Net moment: calculated and measured

DyCuAl (P-62m)
- lab: 2.89 μB (saturation moment per atom, Fe2P type, printed per rare-earth atom)
- calculated, TM: 1.661 μB/atom
- calculated, PBEsol+SOC: 1.591 μB/atom
- calculated, HSE: 1.762 μB/atom
- calculated, GGA-PBEsol: 1.611 μB/atom
- calculated, HSEsol: 1.758 μB/atom
- calculated, r²SCAN: 1.714 μB/atom

LaCo12B6 (R-3m)
- lab: 0.285 μB (saturation moment per atom, 4 K, at 2 T)
- calculated, GGA-PBE: 0.363 μB/atom
- calculated, HSE: 0.992 μB/atom
- calculated, SCAN+rVV10: 0.471 μB/atom
- calculated, GGA-PBEsol: 0.326 μB/atom
- calculated, LDA: 0.286 μB/atom
- calculated, r²SCAN: 0.503 μB/atom

Th2Ni17-type Lu2Fe17 (P63/mmc)
- lab: 1.78 μB (saturation moment per atom)
- lab: 1.92 μB (saturation moment per atom, mean moment per Fe atom)
- lab: 1.83 μB (saturation moment per atom, Th2Ni17 type, 4.2 K)
- calculated, r²SCAN: 2.254 μB/atom

CrNiAs (P-62m)
- lab: 0.37 μB/atom (at 4.2 K, from magnetisation, by an Arrott plot, on a polycrystal)
- lab: 0.3713 μB (saturation moment per atom, powder, 4.2 K, SQUID magnetometry)
- calculated, revPBE: 1.048 μB/atom
- calculated, r²SCAN+rVV10: 1.047 μB/atom
- calculated, LAK: 1.047 μB/atom
- calculated, GGA-PBE: 0.993 μB/atom
- calculated, GGA-PBEsol: 0.938 μB/atom
- calculated, AM05: 0.981 μB/atom
- calculated, r²SCAN: 1.05 μB/atom
- calculated, LDA: 0.419 μB/atom

rutile CrO2 (P42/mnm)
- lab: 0.677 μB (saturation moment per atom)
- lab: 0.67 μB (saturation moment per atom, approximate)
- lab: 0.69 μB (saturation moment per atom, low-temperature saturation value)
- lab: 0.667 μB (saturation moment per atom, rutile)
- calculated, r²SCAN+D3: 0.667 μB/atom
- calculated, LDA: 0.667 μB/atom
- calculated, GGA-PBEsol: 0.667 μB/atom
- calculated, GGA-PBE: 0.667 μB/atom
- calculated, B3LYP: 0.667 μB/atom
- calculated, vdW-DF2: 0.667 μB/atom
- calculated, HSE: 0.667 μB/atom
- calculated, r²SCAN: 0.667 μB/atom

PdPtF6 (R-3)
- lab: 0.212 μB (saturation moment per atom, LiSbF6 type, 4.2 K, magnetization vs 1/H)
- calculated, r²SCAN: 0.25 μB/atom
- calculated, r²SCAN0: 0.25 μB/atom
- calculated, GGA-PBE: 0.25 μB/atom

CuFe2O4 (Fd-3m)
- lab: 0.186 μB (saturation moment per atom, inverse spinel)
- calculated, PBE+U: 1.286 μB/atom
- calculated, GGA-PBEsol: 0.429 μB/atom
- calculated, WC: 0.429 μB/atom
- calculated, GGA-PBE: 0.428 μB/atom

DyFe2Ge2 (I4/mmm)
- lab: 2.04 μB (saturation moment per atom, in a saturating field, along c, 2 K, SQUID magnetisation at 55 kOe)
- calculated, GGA-PBE: 1.245 μB/atom